{"compound": "gallium(II) sulfide", "space_group": "R-3m, No. 166", "system": "under biaxial strain of -1% in the (10-10) plane", "method": "r2SCAN+D3(BJ)", "calculated band gap [eV]": 1.87, "experimental value": "GaS (3-layer polytype, R-3m): band gap = 2.55 eV (film, room-temperature photoluminescence)"}
{"compound": "β-tungsten monoboride", "system": "+0.8% [010] uniaxial strain", "method": "HSE06", "calculated band gap [eV]": 0.00, "experimental value": "unstrained WB (Cmcm): band gap = 0 eV (a metal, no gap)"}
{"compound": "AlGaNAs", "space_group": "Pmm2", "method": "SCAN", "calculated band gap [eV]": 0.00}
{"compound": "RuRh2CoAl4", "space_group": "R-3m, No. 166", "method": "PBEsol", "calculated band gap [eV]": 0.00}
{"compound": "antimony sulfide", "system": "two-dimensional (2D) nanosheet, uniaxial strain of -0.8% parallel to the shortest primitive vector", "method": "HSE06@PBE", "calculated band gap [eV]": 2.07}
{"compound": "CdRhF6", "space_group": "P-31c, No. 163", "method": "GAM", "calculated band gap [eV]": 0.00}
{"compound": "Zr4Pt4SnGeSi2", "space_group": "Pm, No. 6", "system": "-1.2% [001] uniaxial strain", "method": "GW (G0W0@r2SCAN)", "calculated band gap [eV]": 1.54}
{"compound": "YInAl2O6", "space_group": "Cm, No. 8", "method": "r2SCAN+D3(BJ)", "calculated band gap [eV]": 3.37}
{"compound": "BaIrSn", "space_group": "P4/nmm, No. 129", "method": "SOGGA", "calculated band gap [eV]": 0.00}
{"compound": "Ni2CoAl3", "space_group": "P4/mmm, No. 123", "system": "with the lattice vectors of Pt2CoAl3", "method": "r2SCAN", "calculated band gap [eV]": 0.00}
{"compound": "Ni6Au2SnPb11", "space_group": "Pm, No. 6", "method": "AM05", "calculated band gap [eV]": 0.00}
{"compound": "MgAu2F12", "space_group": "P-4m2, No. 115", "system": "pressurized to 1.5 GPa", "method": "B3LYP", "calculated band gap [eV]": 3.50}
{"compound": "LaScPtFeZn4", "space_group": "Amm2, No. 38", "method": "PBEsol", "calculated band gap [eV]": 0.00}
{"compound": "K2SrPbI6", "space_group": "Fm-3m", "method": "DD-r2SCANH", "calculated band gap [eV]": 4.98}
{"compound": "C6H4Br2O2S", "space_group": "Pc, No. 7", "system": "under biaxial strain of +1% in the (001) plane", "method": "r2SCAN+D3(BJ)", "calculated band gap [eV]": 3.20}
{"compound": "Ga2TaSbO8", "space_group": "Cmmm", "method": "r2SCAN0", "calculated band gap [eV]": 4.58}
{"compound": "Y3ScO6", "space_group": "R-3, No. 148", "system": "under biaxial strain of +1.5% in the (10-10) plane", "method": "r2SCAN", "calculated band gap [eV]": 5.01}
{"compound": "Sn2CuO3", "space_group": "P21/m, No. 11", "method": "HSE06", "calculated band gap [eV]": 0.00}
{"compound": "Ba3Cu6SiGe2", "space_group": "C2/m, No. 12", "system": "under biaxial strain of +0.75% in the (001) plane", "method": "HSE06", "calculated band gap [eV]": 0.00}
{"compound": "TaRhCoPt", "space_group": "Pmmm, No. 47", "system": "+1% [001] uniaxial strain", "method": "r2SCAN-L", "calculated band gap [eV]": 0.00}
{"compound": "Fe2InSi", "space_group": "P4/mmm, No. 123", "method": "LDA (VWN)", "calculated band gap [eV]": 0.00}
{"compound": "fcc rhodium metal", "method": "N12-SX", "calculated band gap [eV]": 0.00, "experimental value": "band gap = 0 eV (a metal, no gap)"}
{"compound": "lanthanum indate", "space_group": "Pnma, No. 62", "system": "with the lattice vectors of LaMnO3", "method": "HSE06", "calculated band gap [eV]": 5.62}
{"compound": "rhombohedral LAO", "system": "under biaxial strain of -1% in the (10-10) plane", "method": "CAM-B3LYP", "calculated band gap [eV]": 8.48, "experimental value": "unstrained LaAlO3 (R-3c): band gap = 5.6 eV (single crystal, optical measurement)"}
{"compound": "Cr2S3Se", "space_group": "P3m1, No. 156", "system": "under biaxial strain of +0.5% in the (0001) plane", "method": "HSE12", "calculated band gap [eV]": 0.70}
{"compound": "Mn2HfTeO8", "space_group": "Cmmm, No. 65", "system": "in the ferromagnetic phase", "method": "r2SCAN", "remark": "doubtful: it relaxed to a cell whose proportions differ from the given one's by over 8%", "calculated band gap [eV]": 0.29}
{"compound": "LaAlTiO5", "space_group": "C2/c, No. 15", "system": "with the lattice vectors of LaAlSiO5", "method": "HSE06", "calculated band gap [eV]": 5.28}
{"compound": "Ga2B4As3Sb3", "space_group": "P3m1", "method": "r2SCAN+rVV10", "calculated band gap [eV]": 0.36}
{"compound": "GeS2", "space_group": "P42/nmc", "method": "rVV10", "calculated band gap [eV]": 0.75, "experimental value": "GeS2 (amorphous): optical gap = 3.07 eV (298 K, Tauc gap)"}
{"compound": "In6AlN7", "space_group": "I4/mmm, No. 139", "method": "r2SCAN", "calculated band gap [eV]": 0.52}
{"compound": "Ta2Si", "space_group": "I4/mcm", "system": "-0.8% uniaxial strain along [100]", "method": "HISS", "calculated band gap [eV]": 0.00, "experimental value": "unstrained Ta2Si (I4/mcm): band gap = 0 eV (metallic, no gap)"}
{"compound": "TaNbVN3", "space_group": "P3m1, No. 156", "method": "HSE06", "calculated band gap [eV]": 0.00}